DFT results

cubic AgNaVF6 (F-43m, No. 216) by LDA → formation enthalpy -2.47 eV per atom
monoclinic Ca2Cu2Cr2TeS5 (Pm, No. 6) by WC (remark: doubtful: it includes the strain energy of another functional's geometry) → formation enthalpy -1.01 eV per atom
tetragonal Sr2TaO4 (I4/mmm, No. 139) by rSCAN (remark: doubtful: it includes the strain energy of another functional's geometry) → formation enthalpy -3.06 eV per atom
Rb2Au6SnSi (R3m) by HSE06 (remark: doubtful: it includes the strain energy of another functional's geometry) → formation enthalpy -0.23 eV per atom
trigonal Ba3P2O2Se6 (P-3m1, No. 164) by PBEsol → formation enthalpy -1.52 eV per atom
tetragonal Ru8Ge (I4/mmm, No. 139) by OFR2 (remark: doubtful: it includes the strain energy of another functional's geometry) → formation enthalpy 0.07 eV per atom
trigonal Mo2Ta2S5Te3 (P3m1, No. 156) by rVV10 → formation enthalpy -0.71 eV per atom
orthorhombic Y2SiO5 (Pnma, No. 62) by r2SCAN → formation enthalpy -3.60 eV per atom; vs observed: Y2SiO5 (C2/c): formation enthalpy = -2868 kJ/mol (high-temperature drop solution calorimetry)
tetragonal CuGeOS (P4/nmm, No. 129) by HSE06 (remark: doubtful: it includes the strain energy of another functional's geometry) → formation enthalpy -0.42 eV per atom
W4PtGaS8 (F-43m) by HSE06 → formation enthalpy -0.54 eV per atom
hexagonal Zr3Ti3Ga2 (P-6m2, No. 187) by MACE-MPA-0 (machine-learned potential) → formation enthalpy -0.28 eV per atom
tetragonal Sc4FePt (P4/mmm, No. 123) by PBEsol → formation enthalpy -0.43 eV per atom